Simulation summary

With PBEsol, we obtain for MgTi3Ir4 in R-3m a formation energy of -0.75 eV/atom.

Calculations on AuCl3 in P21/c with HLE17 (remark: doubtful) yield a hole mass (harmonic mean over directions) of 3.391 m_e.

Calculations on ScIrCoSn in F-43m with PBEsol yield a density of states within about 0.2 eV of the Fermi level of 0.329 states/eV per atom, a mean Fermi velocity of 4.837 10⁵ m/s, a spin polarisation near the Fermi level of 78.98 %, a shear modulus (Hill average) of 72.29 GPa, a Young's modulus (Hill average) of 190.7 GPa and an elastic constant C11 of 238.2 GPa.

Calculations on Nb4VC4 in I4/m with PBEsol+DMFT yield a largest lasting moment of a d shell in the paramagnet of 0.343 μB, a largest instantaneous moment of a d shell of 1.801 μB and a mass enhancement of the quasiparticles of 1.201.

Calculations on KAlSeS in P-1 (P-1 atomic arrangement with 71% mixed pairs) with PET-OMAD-S (machine-learned potential) yield a volume of 27.7 Å³/atom.

With LDA, we obtain for C9H8ClNO3 in P-1 (at 3 gigapascals) an electron effective mass of 2.53 m_e.

Calculations on Zr6CuTe2 in P-62m with r²SCAN+SOC (remark: doubtful: it includes the strain energy of another functional's geometry) yield a formation energy of -0.59 eV/atom.

With SevenNet-0 (machine-learned potential), we obtain for Cu3Mg in Pm-3m (on the lattice of Cu3Ag) a longitudinal speed of sound in a polycrystal of 4.448 km/s, a transverse speed of sound in a polycrystal of 2.095 km/s and an elastic Debye temperature of 295.7 K.

Calculations on Nb4Ga2BC in P-31m with PBEsol yield a density of states within about 0.4 eV of the Fermi level of 0.361 states/eV per atom.

With r²SCAN, we obtain for SrCuSeF in P4/nmm ((001)-plane biaxial strain: +1.5%, cell clamped out of plane) a median energy of the optical transitions of 5.956 eV, an energy relative to the unstrained cell of 3.489 meV/atom and a mean in-plane stress, positive in tension of 2.233 GPa.

Calculations on CdHgSeTe in R3m with PBEsol+D3(BJ) yield a volume of 30.3 Å³/atom.

With PBEsol, we obtain for H4MnO2Cl2 in C2/m (uniaxial strain ∥ [001]: -1.5%) (remark: not the ground state) a magnetic moment of 0.56 μB/atom.

With PBEsol+D3(BJ), we obtain for Bi2O2Se in I4/mmm (uniaxial strain ∥ [100]: -1.5%) (remark: doubtful: the result may have an error that comes from the set-up or the analysis) an electron effective mass of 0.16 m_e. Measurements on unstrained Bi2O2Se (body-centred tetragonal, I4/mmm) find an electron mass of 0.14 m_e (single crystal, in the basal plane, 10 K, ARPES).

Calculations on MnFe2Al4 in R-3m (at 5 gigapascals) with TASK yield a magnetic moment of 0.00 μB/atom.

With PBEsol, we obtain for Co3Ni3Pt2 in Pmmm a density of states within about 0.2 eV of the Fermi level of 1.132 states/eV per atom, a spin polarisation near the Fermi level of -68.84 % and a largest spin moment on one atom of 1.802 μB.

With PBEsol, we obtain for Sc2Te3 in Fddd ((100) biaxial strain, ε = +1.5%) a volume of 29.1 Å³/atom. In experiments on unstrained Sc2Te3 (Fddd), the volume is 29.41 Å³/atom (298 K, diffraction).